First-principles data

| formula | symmetry | case | theory | remark | result | observed |
|---|---|---|---|---|---|---|
| MgCd3Te4 | Cm | -1.2% biaxial strain in the (010) plane | LDA | - | volume 33 Å^3/atom | - |
| zinc monoxide (ZnO) | F$\bar{4}$3m | - | GW (G₀W₀@PBE) | - | calculated lowest direct band-gap energy E$_{dir}$ 1.893 eV | band gap 3.27 eV (zinc blende) |
| molybdic anhydride (MoO$_3$) | - | two-dimensional (2D) nanosheet, isotropic in-plane strain of +1% | WC | - | electron affinity χ 6.7 eV | - |
| AlTaO4 | Pbcn | - | PBE0@PBE | - | calculated band gap E$_g$ 5.9 eV | - |
| PbZnSeTe | R3m | - | PBE | - | directionally averaged hole effective mass (harmonic mean) 0.515 m0 | - |
| InGaO$_3$ | R32 | biaxial ε$_∥$ = +1%, (0001) plane | HSE06@PBE | - | calculated band gap E$_g$ 3.1 eV | unstrained InGaO3 (β-Ga2O3 type, C2/m): band gap 3.3 eV (approximate) |
| Fe2CoNi | Fm-3m | at 12 GPa | PBEsol | - | net magnetic moment μ 1.9 μB/atom | - |
| LiPdSn2 | Fm-3m | - | WC | - | calculated band gap E$_g$ 0.0 eV | - |
| ScGaAl$_2$N$_4$ | Pm | +2.25% uniaxial deformation along [010] | PBEsol | - | volume 12 Å^3/atom | - |
| SnWO5 | Pm | +2.4% uniaxial strain along [100] | PBEsol | - | a 3.885 Å; b-axis length 3.776 Å; length of lattice vector c 6.690 Å; ρ 6.560 g/cm³; average nearest-neighbor distance ⟨d$_{NN}$⟩ 1.892 Å; shortest center-to-vertex distance in the Sn coordination polyhedron 1.944 Å | - |
| potassium trifluorocobaltate(II) (KCoF$_3$) | P4/mmm | - | LDA+U | - | maximum spin magnetic moment on a single atom 2.686 Bohr magnetons | ordered moment 3.33 μB (powder, for Co, neutron diffraction) |
| HfTi$_3$O$_8$ | P2 | - | revPBE | - | calculated band gap E$_g$ 2.8 eV | - |
| NbMoAs2 | P-6m2 | - | PBEsol | - | density of states within about 0.2 eV of the Fermi energy 0.705 states/eV per atom | - |
| Sb$_2$ScAlO$_6$ | C2/m | - | r2SCAN | - | calculated band gap E$_g$ 2.0 eV | - |
| half-Heusler titanium cobalt antimonide | - | 2 GPa | r2SCAN | - | lowest optical phonon frequency at Γ (imaginary shown as negative) 242.1 1/cm | - |
| Ta$_2$PdS$_6$ | - | two-dimensional (2D) nanosheet, isotropic in-plane strain of +3.2% | LDA | - | average nearest-neighbor distance ⟨d$_{NN}$⟩ 2.397 Å; vertical distance between the top and bottom atoms 3.520 Å; shortest center-to-vertex distance in the S coordination polyhedron 2.323 Å; largest S–ligand distance in the first coordination shell 2.597 Å | - |
| SnTe | - | sheet, +1.5% uniaxial strain in its plane, at right angles to a shortest lattice vector | PBEsol | - | E$_{strained}$ − E$_{unstrained}$ 1.174 meV per atom; uniaxial stress (tension positive) 0.503 N/m | - |
| CaYPS | P4/mmm | - | PBEsol | - | ρ 3.604 g/cm³; average nearest-neighbor distance ⟨d$_{NN}$⟩ 2.801 Å; a 3.961 Å; length of lattice vector c 5.639 Å; P-site bond length averaged over the 6 nearest neighbours 2.807 Å | - |
| TiTaSi$_2$ | R$\bar{3}$m | biaxial ε$_∥$ = -1%, (0001) plane | PBE | - | (0001) out-of-plane strain 1.433 % | - |
| lanthanum aluminium oxide (LaAlO$_3$) | P6$_3$/mmc | - | SevenNet-l3i5 (machine-learned potential) | - | formation energy from the elements -3.1 eV atom⁻¹ | LaAlO3 (perovskite, R-3c): formation enthalpy -1801.6 kJ/mol (298 K) |
| LiFe2ZnAs2 | P4mm | +2% uniaxial strain along [001] | SCAN | - | density of states within about 0.2 eV of the Fermi energy 0.520 states/eV per atom | - |
| TaW | Pm-3m | - | EAM (force field) | - | bulk modulus B$_0$ 243 GPa | - |
| vanadous chloride (VCl$_2$) | C2/m | [010], [001] shear strain component = +4.5% | r2SCAN | - | net magnetic moment μ 0.0 μB/atom | - |
| cubic sodium monosulfide | - | (001) in-plane biaxial strain of +1.6%, no out-of-plane cell relaxation | GW (G₀W₀@PBE) | - | calculated band gap E$_g$ 4.0 eV | - |
| CdSnSiGeO$_7$ | P1 | - | r2SCAN | - | largest O–ligand distance in the first coordination shell 1.763 Å | - |
| TiSiC$_2$ | R3m | - | PBEsol | - | a 3.169 Å; length of lattice vector c 15.99 Å; ρ 3.580 g/cm³; average nearest-neighbor distance ⟨d$_{NN}$⟩ 1.928 Å | - |
| AgCuNiSn | R3m | 5 GPa | r2SCAN | - | dilatation ΔV/V -3.791 % | - |
| Ba$_3$Ti$_2$SnO$_9$ | P4/mmm | biaxial ε$_∥$ = +2.4%, (100) plane | r2SCAN | - | electron effective mass m* 0.72 m0 | - |
| AuCuSn$_2$ | C2/m | -1% uniaxial deformation along [001] | PET-OMAD-S (machine-learned potential) | - | volume 20 Å^3/atom | - |
| BaSrRu$_2$O$_6$ | Amm2 | - | SevenNet-0 (machine-learned potential) | - | lowest optical phonon frequency at Γ (imaginary shown as negative) 78.79 1/cm | - |
| α-NaH2N | Fddd | +4.5% uniaxial strain along [001] | PBE | doubtful | directionally averaged hole effective mass (harmonic mean) 2.895 m0 | - |
| PbGeAs2 | R3m | - | r2SCAN+rVV10 | - | volume 30 Å^3/atom | - |